Computed values

- TiSnSr2O6 (Fm-3m), at 5 GPa: GLLB-SC (remark: doubtful) average electron effective mass 3.16 m0
- Mg2Zn3O5 (R3m): GGA-PBE calculated minimum direct band gap 1.340 eV [experimental value: Zn0.6Mg0.4O (alloy, wurtzite, P63mc): optical gap = 4.35 eV (film, 298 K, direct-gap plot, excitonic edge, barrier layer, optical transmittance)]
- Sn7Ge (P-43m), -1.5% biaxial strain in the (110) plane: LDA calculated band gap 0.00 eV
- Co2Ni3Si10 (R-3m), +1.5% uniaxial strain along [0001]: GGA-PBEsol calculated band gap 0.00 eV
- Al2NP (R3m): LDA volume 14.7 Å³/atom
- alpha-lithium aluminium oxide (R-3m), -0.5% biaxial strain in the (11-20) plane: HSE06@PBE calculated minimum direct band gap 8.898 eV
- Pd2LaSi2 (I4/mmm): r²SCAN near-Fermi-level density of states (DOS, window half-width ≈ 0.2 eV) 0.475 states/eV per atom
- NiCoFe (P3m1): MACE-MPA-0 (machine-learned potential) volume 11.3 Å³/atom
- chromium orthoniobate (CrNbO4) (I-4m2): HSEsol calculated band gap 1.89 eV [experimental value: CrNbO4 (alloy, P42/mnm): band gap = 2.39 eV (UV-vis diffuse reflectance)]
- MnFeNi6 (P4/mmm), +3% uniaxial strain along [001]: MEAM (force field) strain-induced change in total energy 4.381 meV per atom, uniaxial tensile stress (negative in compression) 4.203 GPa
- Ge2Si (C2/m), +1% biaxial strain in the (001) plane: GFN1-xTB (tight binding) (remark: without LO-TO splitting) highest optical phonon frequency at Γ 370 cm^-1
- ZnPtCa2 (Amm2), -0.8% uniaxial strain along [010]: GGA-PBE volume 24.8 Å³/atom
- TaRuBa2O6 (Fm-3m): GGA-PBE volume 13.6 Å³/atom
- HgCd5S2Se4 (P3m1), +2.4% biaxial strain in the (0001) plane, other dimensions held: LDA strain-induced change in total energy 11.98 meV per atom, average of the two in-plane principal stresses (tension taken as positive) 2.916 GPa
- FeCo3 (Pmm2), -2% biaxial strain in the (010) plane: optB86b-vdW magnetization M 1.77 μ_B/atom
- Ba2OCl2 (Ibam): LDA formation enthalpy -2.87 eV/atom
- TiZrBa2O6 (P4/mmm), +2.4% uniaxial strain along [110], other dimensions held: rigid-ion Morse (force field) strain-induced change in total energy 7.100 meV per atom, uniaxial tensile stress (negative in compression) 6.667 GPa
- Ge2VBiS5 (P3m1), at 6 GPa: LDA maximum site-projected spin moment 2.319 μB
- WMo3Te8 (Pm): PBE+rVV10L volume 25.9 Å³/atom
- Zr2HfN3 (P-3m1): PET-MAD-S 1.6 (machine-learned potential) second-order elastic constant C44 170.4 GPa, isotropic Poisson ratio (VRH) 0.243, polycrystalline P-wave velocity 6.448 km s⁻¹, polycrystalline shear wave velocity 3.756 km s⁻¹, θD from the mean sound velocity 541.9 K
- Ga2Zn3Ag3 (P-6m2): rev-vdW-DF2 calculated band gap 0.00 eV
- GaScO3 (P63/mmc), -1% biaxial strain in the (0001) plane: GGA-PBEsol directionally averaged hole effective mass (harmonic mean) 1.099 m0, strain-induced change in total energy 2.381 meV per atom, average of the two in-plane principal stresses (tension taken as positive) -3.298 GPa
- Cu2SSe (P3m1), +1% biaxial strain in the (0001) plane: GGA-PBEsol volume 18.1 Å³/atom
- Zn3MgO4 (Cm), +1.2% biaxial strain in the (100) plane: r²SCAN calculated minimum direct band gap 1.823 eV [experimental value: Zn3MgO4 (alloy, P63mc): band gap = 3.83 eV (film, optical absorption)]